Compound	Symmetry	System	expt.	Functional	Average volume per atom [Å3/atom]
tetragonal Ca2CuO4	I4/mmm	-	-	r2SCAN meta-GGA	11.6
Hf2TiZr6Ag3	Cmmm	-	-	r2SCAN meta-GGA	21.0
tetragonal LiAuCl2	I-42d	-	-	r2SCAN meta-GGA	23.0
IrNi4Zn5	P4/mmm	-	-	MACE-MPA-0 (machine-learned potential)	12.5
cubic ordered Hf0.75Zr0.25IrAs	P-43m	-	-	AM05	18.6
tetragonal Mg8Cu2AlZn	P422	-	-	DFT-LDA	18.5
tetragonal Cs2GeCl4Br2	I4/mmm	-	-	HSE06 hybrid DFT	33.8
KLaTl2I6	R3	-	-	DFT (PBEsol)	46.7
tetragonal Ag2ZnPbS4	I-4	-	-	HSE06 hybrid DFT	23.9
orthorhombic Fe3Co2	Fmmm	-	-	SOGGA	10.8
triclinic SiO2 (silica)	P1	-	volume = 14.74 Å³/atom (diffraction)	HISS	17.0
orthorhombic Ti3InN	Cmmm	-	-	DFT-LDA	14.5
tetragonal BaYO2Cl	P4mm	-	-	DFT (PBEsol)	22.4
AuCuZnAl	F-43m	-	-	DFT-LDA	13.8
AuPd3In2	Amm2	-	-	DFT (PBEsol)	16.6
D022 MoNi3	I4/mmm	-	MoNi3 (Pmmn): volume = 11.90 Å³/atom (diffraction)	vdW-DF2	12.8
orthorhombic ordered Ta1.5Nb0.5W	Cmm2	-	-	r2SCAN meta-GGA	17.2
orthorhombic WCrB2	Amm2	-	-	r2SCAN meta-GGA	9.3
Li2Hg2TeSe	C2/m	-	-	r2SCAN meta-GGA	26.6
TaNb3As2P2	Cm	-	-	MACE-MPA-0 (machine-learned potential)	16.5
trigonal NbSi5C4Ge2	P3m1	-	-	r2SCAN meta-GGA	13.7
tetragonal ordered Ba0.5Ca1.5Ag	P4mm	-	-	HISS	35.5
tetragonal Zn2SiO4 (zinc silicate)	I-42m	-	Zn2SiO4 (R-3): volume = 12.46 Å³/atom (diffraction)	DFT-LDA	11.8
rhombohedral InB5P6	R3	-	-	SCAN	13.5
monoclinic Rb2SnCd2Te4	C2/m	-	-	MS0	36.8
tetragonal ordered Ba0.75Sr0.25	I4/mmm	-	-	r2SCAN+SOC	64.6
PtClBr3	Cc	-	-	HSE06+D3(BJ)	26.1
orthorhombic ordered NbAs0.5P0.5	Pmc2_1	-	-	HISS	17.0
tetragonal SrCoSi	P4/nmm	-	-	DFT (PBEsol)	21.9
tetragonal CaMgPH	P4/nmm	-	-	LDA+SOC	16.1
beta-selenium dioxide	-	+0.8% biaxial strain in the (001) plane	unstrained SeO2 (P42/mbc): volume = 14.65 Å³/atom (173 K, diffraction)	HSE06+D3(BJ)	14.2
triclinic Ag2HgBr2I2	P1	-0.75% biaxial strain in the (010) plane	-	PET-OMat-S (machine-learned potential)	37.0